Simulation summary

HSE06 hybrid DFT run on CaCoOS (space group #36), neutral H at an interstitial site (H_i), 32 atoms per supercell finished: theoretical largest energy gap near the Fermi level = 1.883 eV, theoretical HOMO-LUMO energy gap ΔEHL = 1.883 eV, total spin magnetic moment of the cell = 1 μ_B, maximum site-projected spin moment = 2.457 μ_B
GGA-PBEsol run on ordered ScTa0.5Nb0.5O4 (space group #71) finished: D_calc = 5.765 g cm⁻³, average nearest-neighbor distance = 1.992 angstrom, unit-cell edge length a = 6.223 angstrom, cell length b = 6.653 angstrom, lattice constant c = 6.843 angstrom, mean separation ⟨d⟩ between tantalum and its 6 closest neighbors = 1.994 angstrom
HSE03 run on La2Au (space group Pnma), (001) surface, 14.1 Å film finished: theoretical bandgap energy = 0.0 eV
GGA-PBEsol run on NbFeGe (space group #62), (001) surface, 10.5-Å-thick slab (remark: doubtful) finished: magnetic moment per atom = 0.3 μB/atom
PBEsol+DMFT run on Ba2RhNi (space group R3m), (11-20) surface, 4.2 Å film finished: theoretical bandgap energy = 0.0 eV
r2SCAN+SOC run on Zn7S2Te5 (space group #160) (remark: doubtful: it includes the strain energy of another functional's geometry) finished: formation energy = -0.6 eV per atom
GGA-PBEsol run on ordered Zn0.25Hg0.75Te (space group #215) finished: formation energy = -0.2 eV per atom
r2SCAN meta-GGA run on Ta2AlC MAX phase (space group P63/mmc), (11-20) surface, 7.7 Å film finished: surface energy σ = 3.0 J/m^2
GGA-PBEsol run on NiSi, (001) film, about 8 Å thick finished: D(E) averaged from about 0.2 eV below to about 0.2 eV above EF = 0.456 states/eV per atom
HSEsol run on Sn5TeSe5 (space group #2), neutral Se-on-Sn antisite (SeSn) (site 1 of 3), 33 atoms per supercell finished: D(E) averaged from about 0.4 eV below to about 0.4 eV above EF = 0.340 states/eV per atom
GGA-PBEsol run on Mn2ZnC (space group R-3m) finished: bulk elastic modulus = 164 GPa
HISS run on ScZrN2 (space group #166), O dopant on a N site (ON), 1 in every 14 substituted finished: D(E) averaged from about 0.4 eV below to about 0.4 eV above EF = 0.189 states/eV per atom
r2SCAN meta-GGA run on ordered In0.5Al0.5Cl3, Se dopant on a Cl site (SeCl) in a sheet, 1 in every 24 substituted (remark: doubtful) finished: electron affinity (EA) = 6.1 eV
PET-MAD-S 1.6 (machine-learned potential) run on MgY2Sc (space group #123), (110) surface, 7.4-Å-thick slab finished: surface energy σ = 1.0 J/m^2
GGA-PBEsol run on ordered Mg0.5Cd0.25Hg0.25Te (space group #156), (11-20) surface, 4.6-Å-thick slab finished: electron affinity (EA) = 3.3 eV
DFT-LDA run on ordered In0.25Al0.75P0.5Sb0.5 (space group #156), (11-20) surface, 8.3-Å-thick slab finished: electron affinity (EA) = 4.0 eV
rVV10 run on MnRuNiAl (space group F-43m), Co substituting for Ru, 1 in 8 finished: D(E) averaged from about 0.4 eV below to about 0.4 eV above EF = 0.660 states/eV per atom, spin polarisation in the vicinity of the Fermi level = 48.53 %, total spin magnetic moment of the cell = 32.78 μ_B, maximum site-projected spin moment = 3.171 μ_B
DFT-LDA run on TiMoVO6 (space group #102), (100) surface, 9.4-Å-thick slab finished: ionization potential (IP) = 5.9 eV
HSE06 hybrid DFT run on chalcopyrite CdSiSb2, (110) surface, 6.7-Å-thick slab finished: electron affinity (EA) = 4.6 eV
r2SCAN meta-GGA run on ordered Mg0.4Zn0.6S0.8Se0.2 (space group #8) finished: unit-cell edge length a = 20.43 angstrom, cell length b = 3.924 angstrom, lattice constant c = 5.547 angstrom
GGA-PBEsol run on Cu2SnTe3 (space group #8), Au dopant on a Cu site (AuCu), 1 in every 10 substituted finished: substitutional energy = 0.2 eV
r2SCAN meta-GGA run on La6Rh10Pt2Ga3As9 (space group #3), far configuration finished: shortest Pt···Pt pair distance d_min = 6.082 angstrom
LAK run on Pd2Ni3GeSi3 (space group #38) finished: D(E) averaged from about 0.4 eV below to about 0.4 eV above EF = 0.351 states/eV per atom
GGA-PBEsol run on chalcopyrite zinc germanium diphosphide (space group #122) finished: volume per atom = 20 Å3/atom; vs experiment: volume = 20.05 Å³/atom (diffraction)
r2SCAN meta-GGA run on Mg3Y2Cu (space group #166), neutral Y vacancy defect (VY), 24 atoms per supercell finished: average nearest-neighbor outward relaxation at the defect site = 0.062 angstrom, largest host-atom relaxation distance = 0.344 angstrom
PET-MAD-S 1.6+D3(BJ) (machine-learned potential) run on K2AuAsS4 (space group #11), neutral K vacancy defect (VK) (6-fold site), relative to the pure elements, supercell of 32 atoms finished: defect formation energy = 3.8 eV
GGA-PBEsol run on IrNi3Se8, neutral Se vacancy defect (VSe) (next to 3 Ni) in a sheet, 36 atoms per supercell (remark: doubtful) finished: work function = 5.2 eV
TM run on lanthanum indium oxide (space group #194) finished: theoretical bandgap energy = 2.3 eV
GGA-PBEsol run on Sr2HfTe4 (space group #55), (010) surface, 13.1-Å-thick slab finished: theoretical bandgap energy = 0.6 eV
HSE06 hybrid DFT run on Fe2Pt4Ni3 (space group #12), (100) surface, 7.8-Å-thick slab finished: magnetic moment per atom = 1.3 μB/atom
MACE-MPA-0 (machine-learned potential) run on Au2CuAg3In8 (space group P1) finished: transverse elastic wave velocity in the polycrystal = 1.194 km s⁻¹, Debye temperature from elastic constants = 141.7 K
GGA-PBEsol run on ordered In0.25Ga0.75P0.25As0.75 (space group #1) (remark: doubtful: it relaxed to a cell whose proportions differ from the given one's by over 8%) finished: theoretical bandgap energy = 0.2 eV